LaCo2SnSb (P4/nmm) by r2SCAN meta-GGA => shear modulus 43.5 GPa, Young modulus 114 GPa, Poisson's ratio 0.31, ρ_calc 8.26 g/cm^3, bulk modulus 103 GPa, elastic anisotropy index Aᵁ 0.15
BaMg₃Ge₂ (C2/m) by r2SCAN meta-GGA => shear modulus 32.6 GPa, Young modulus 78.8 GPa, Poisson's ratio 0.21, ρ_calc 4.01 g/cm^3, bulk modulus 44.7 GPa, elastic anisotropy index Aᵁ 0.22
Mg₃Ga₄Al₄ (Immm) by r2SCAN meta-GGA => shear modulus 11.9 GPa, Young modulus 33.7 GPa, Poisson's ratio 0.41, ρ_calc 3.74 g/cm^3, bulk modulus 63.4 GPa, elastic anisotropy index Aᵁ 2.4
Ca₂MgAu₂In₃ (Cm) by r2SCAN meta-GGA => shear modulus 32.2 GPa, Young modulus 82.1 GPa, Poisson's ratio 0.28, ρ_calc 7.43 g/cm^3, bulk modulus 60.6 GPa, elastic anisotropy index Aᵁ 0.41
ScMg₅Pt₆ (Cmmm) by r2SCAN meta-GGA => shear modulus 65.8 GPa, Young modulus 171 GPa, Poisson's ratio 0.30, ρ_calc 11.7 g/cm^3, bulk modulus 139 GPa, elastic anisotropy index Aᵁ 0.54
AgCdCr₄Se₈ (F4̄3m) by r2SCAN meta-GGA => shear modulus 18.3 GPa, Young modulus 50.6 GPa, Poisson's ratio 0.38, ρ_calc 5.67 g/cm^3, bulk modulus 71.6 GPa, elastic anisotropy index Aᵁ 0.13
EuAg4Sb2 (R-3m) by r2SCAN meta-GGA => shear modulus 15.9 GPa, Young modulus 43.8 GPa, Poisson's ratio 0.38, ρ_calc 8.62 g/cm^3, bulk modulus 58.0 GPa, elastic anisotropy index Aᵁ 14
Sm₂O₂Se (P3̄m1) by r2SCAN meta-GGA => shear modulus 61.9 GPa, Young modulus 157 GPa, Poisson's ratio 0.27, ρ_calc 7.34 g/cm^3, bulk modulus 114 GPa, elastic anisotropy index Aᵁ 0.10
Ba₂La₂NiTe₂O₁₂ (R3̄) by r²SCAN+U => shear modulus 56.2 GPa, Young modulus 144 GPa, Poisson's ratio 0.28, ρ_calc 6.76 g/cm^3, bulk modulus 107 GPa, elastic anisotropy index Aᵁ 0.36
TaMoPt2 (Pmm2) by r2SCAN meta-GGA => shear modulus 147 GPa, Young modulus 375 GPa, Poisson's ratio 0.28, ρ_calc 17.7 g/cm^3, bulk modulus 280 GPa, elastic anisotropy index Aᵁ 0.15
Y₃RhAg₂ (P3̄m1) by r2SCAN meta-GGA => shear modulus 29.1 GPa, Young modulus 78.4 GPa, Poisson's ratio 0.35, ρ_calc 7.24 g/cm^3, bulk modulus 85.4 GPa, elastic anisotropy index Aᵁ 0.07
Mn₂FeAlC (P4/mmm) by r2SCAN meta-GGA => shear modulus 82.8 GPa, Young modulus 207 GPa, Poisson's ratio 0.25, ρ_calc 5.69 g/cm^3, bulk modulus 136 GPa, elastic anisotropy index Aᵁ 0.39
C₉H₇BrCuN₃O₂ (P1̄) by r²SCAN+rVV10 => shear modulus 9.3 GPa, Young modulus 24.6 GPa, Poisson's ratio 0.32, ρ_calc 2.36 g/cm^3, bulk modulus 16.3 GPa, elastic anisotropy index Aᵁ 12
β-USi2 (P6/mmm) by r2SCAN meta-GGA => shear modulus 62.6 GPa, Young modulus 156 GPa, Poisson's ratio 0.25, ρ_calc 8.77 g/cm^3, bulk modulus 101 GPa, elastic anisotropy index Aᵁ 0.69 [experiment: density 9.25 g/cm³ (β, hexagonal, X-ray density)]
Ag₂PtO₄ (C2/m) by r2SCAN meta-GGA => shear modulus 27.5 GPa, Young modulus 74.3 GPa, Poisson's ratio 0.35, ρ_calc 8.74 g/cm^3, bulk modulus 67.6 GPa, elastic anisotropy index Aᵁ 4.9
Zr₂CuSb₃ (P4̄m2) by r2SCAN meta-GGA => shear modulus 47.8 GPa, Young modulus 123 GPa, Poisson's ratio 0.29, ρ_calc 7.63 g/cm^3, bulk modulus 97.7 GPa, elastic anisotropy index Aᵁ 0.59
Ti6AuZn (Pm-3) by r2SCAN meta-GGA => shear modulus 68.4 GPa, Young modulus 174 GPa, Poisson's ratio 0.27, ρ_calc 7.00 g/cm^3, bulk modulus 129 GPa, elastic anisotropy index Aᵁ 0.06
Fe₇Ni₃ (C2/m) by r2SCAN meta-GGA => shear modulus 68.5 GPa, Young modulus 183 GPa, Poisson's ratio 0.34, ρ_calc 8.17 g/cm^3, bulk modulus 186 GPa, elastic anisotropy index Aᵁ 2.8
TiPd2Ag (P4/mmm) by r2SCAN meta-GGA => shear modulus 40.0 GPa, Young modulus 111 GPa, Poisson's ratio 0.38, ρ_calc 9.75 g/cm^3, bulk modulus 158 GPa, elastic anisotropy index Aᵁ 6.3
Zr₃Ti₃Sn₂Si (P6̄2m) by r2SCAN meta-GGA => shear modulus 68.0 GPa, Young modulus 172 GPa, Poisson's ratio 0.26, ρ_calc 6.36 g/cm^3, bulk modulus 119 GPa, elastic anisotropy index Aᵁ 0.70
CsCl-type ScCd by r2SCAN meta-GGA => shear modulus 36.7 GPa, Young modulus 94.5 GPa, Poisson's ratio 0.29, ρ_calc 5.98 g/cm^3, bulk modulus 73.6 GPa, elastic anisotropy index Aᵁ 2.7
Sc3SbP (Pmmn) by r2SCAN meta-GGA => shear modulus 40.7 GPa, Young modulus 105 GPa, Poisson's ratio 0.29, ρ_calc 4.37 g/cm^3, bulk modulus 83.6 GPa, elastic anisotropy index Aᵁ 1.5
TaMnRuPt (Pmmm) by r2SCAN meta-GGA => shear modulus 96.3 GPa, Young modulus 253 GPa, Poisson's ratio 0.32, ρ_calc 14.8 g/cm^3, bulk modulus 224 GPa, elastic anisotropy index Aᵁ 0.67
ScPd8Al2 (Immm) by r2SCAN meta-GGA => shear modulus 54.9 GPa, Young modulus 147 GPa, Poisson's ratio 0.34, ρ_calc 9.36 g/cm^3, bulk modulus 156 GPa, elastic anisotropy index Aᵁ 0.33
La₂Ni₉Ga (Cmmm) by r2SCAN meta-GGA => shear modulus 58.8 GPa, Young modulus 155 GPa, Poisson's ratio 0.32, ρ_calc 8.49 g/cm^3, bulk modulus 142 GPa, elastic anisotropy index Aᵁ 0.23
Mg₃SeS₂ (Immm) by r2SCAN meta-GGA => shear modulus 53.1 GPa, Young modulus 129 GPa, Poisson's ratio 0.21, ρ_calc 3.22 g/cm^3, bulk modulus 74.5 GPa, elastic anisotropy index Aᵁ 0.02
LaRh (P6₃/mmc) by r2SCAN meta-GGA => shear modulus 25.8 GPa, Young modulus 70.2 GPa, Poisson's ratio 0.36, ρ_calc 8.11 g/cm^3, bulk modulus 84.8 GPa, elastic anisotropy index Aᵁ 0.03
MnFe2AuN (P4/mmm) by r2SCAN meta-GGA => shear modulus 57.0 GPa, Young modulus 155 GPa, Poisson's ratio 0.36, ρ_calc 10.4 g/cm^3, bulk modulus 184 GPa, elastic anisotropy index Aᵁ 1.8
Ba₃SnNb₂O₉ (P3̄m1) by r2SCAN meta-GGA => shear modulus 45.3 GPa, Young modulus 119 GPa, Poisson's ratio 0.31, ρ_calc 6.16 g/cm^3, bulk modulus 102 GPa, elastic anisotropy index Aᵁ 0.31
As2Se3 (P-3m1) by r²SCAN+rVV10 => shear modulus 22.5 GPa, Young modulus 56.9 GPa, Poisson's ratio 0.26, ρ_calc 5.50 g/cm^3, bulk modulus 35.9 GPa, elastic anisotropy index Aᵁ 2.4 [experiment: As2Se3 (amorphous): shear modulus 7 GPa (solid-like (unrelaxed) modulus of the glass), Young's modulus 18.5 GPa, Poisson's ratio 0.289 (ultrasonic sound velocity), density 4.63 g/cm³, bulk modulus 14.37 GPa (298 K, adiabatic)]
orthorhombic Sb2Se3 (Pnma) by r²SCAN+rVV10 => shear modulus 9.8 GPa, Young modulus 25.3 GPa, Poisson's ratio 0.29, ρ_calc 5.35 g/cm^3, bulk modulus 16.8 GPa, elastic anisotropy index Aᵁ 2.0 [experiment: density 5.81 g/cm³ (orthorhombic), bulk modulus 32.7 GPa (powder, pressure-volume equation of state)]
Au₄InSn₅ (Immm) by r2SCAN meta-GGA => shear modulus 15.3 GPa, Young modulus 42.5 GPa, Poisson's ratio 0.39, ρ_calc 9.72 g/cm^3, bulk modulus 65.3 GPa, elastic anisotropy index Aᵁ 1.1